{"formula": "FeCo5Al4", "sg": "P4/mmm", "case": "at 5 GPa", "xc": "DFT-r2SCAN", "net spin moment [μB/atom]": 0.55}
{"formula": "La₂Cu₂O₅", "sg": "Pbam, #55", "case": "-1.6% biaxial strain in the (100) plane", "xc": "DFT-PBEsol", "density of electronic states g(E) within roughly 0.4 eV on either side of the Fermi level [states/eV per atom]": 0.251, "ΔE vs. the undeformed cell [meV per atom]": 3.896, "direction-averaged in-plane stress σip (positive for tension) [GPa]": -3.081}
{"formula": "barium titanium trisulfide", "sg": "P3m1, #156", "xc": "DFT-PBEsol", "cell volume per atom [Å3/atom]": 22.7, "experimental value": "BaTiS3 (P63/mmc): volume = 22.92 Å³/atom (diffraction)"}
{"formula": "C₆H₄BrNO", "sg": "P2₁, #4", "case": "at 4 GPa", "xc": "r²SCAN+D3(BJ)", "directionally averaged hole effective mass (harmonic mean) [m0]": 3.172}
{"formula": "Ti₅Mo₃", "sg": "P4/mmm, #123", "xc": "PET-OMat-S (machine-learned potential)", "cell volume per atom [Å3/atom]": 16.4}
{"formula": "La₂TaNbO₈", "sg": "P2, #3", "case": "+1.5% shear strain between [100] and [010]", "xc": "MACE-MPA-0 (machine-learned potential)", "ΔE vs. the undeformed cell [meV per atom]": 0.502, "stress in shear [GPa]": 0.761}
{"formula": "NiAg₅", "sg": "Cmmm, #65", "case": "on the lattice of PdAg5", "xc": "SG4", "density of electronic states g(E) within roughly 0.2 eV on either side of the Fermi level [states/eV per atom]": 0.410}
{"formula": "ordered Ba₀.₂₅Ca₀.₇₅O", "sg": "Cmmm, #65", "xc": "rigid-ion Morse (force field)", "cell volume per atom [Å3/atom]": 15.2}
{"formula": "C₆H₁₈Si₂Po", "sg": "C2/c, #15", "xc": "r²SCAN+rVV10", "conduction-band effective mass [m0]": 0.47}
{"formula": "NpP", "sg": "P-6m2", "xc": "SevenNet-0 (machine-learned potential)", "cell volume per atom [Å3/atom]": 22.5}
{"formula": "SrRhIrGe₂", "sg": "I4̄m2, #119", "xc": "N12", "density of electronic states g(E) within roughly 0.2 eV on either side of the Fermi level [states/eV per atom]": 0.304}
{"formula": "ScCuOS", "sg": "R3̄m, #166", "xc": "DFT-r2SCAN", "conduction-band effective mass [m0]": 1.33}
{"formula": "In2Al2Ga2Te5Se", "sg": "Cm", "case": "+3% uniaxial strain along [010]", "xc": "HSE06+D3", "cell volume per atom [Å3/atom]": 32.4}
{"formula": "anti-K2NiF4-type Ca₄Bi₂O", "case": "+1% uniaxial strain along [100]", "xc": "DFT-PBEsol", "conduction-band effective mass [m0]": 0.20}
{"formula": "Mg₅ZnSe₃Te₃", "sg": "P3m1, #156", "xc": "PET-MAD-S 1.6 (machine-learned potential)", "cell volume per atom [Å3/atom]": 29.1}
{"formula": "C3BrN", "sg": "P21/m", "case": "at 8 GPa", "xc": "r²SCAN+D3(BJ)", "remark": "doubtful", "directionally averaged hole effective mass (harmonic mean) [m0]": 0.843}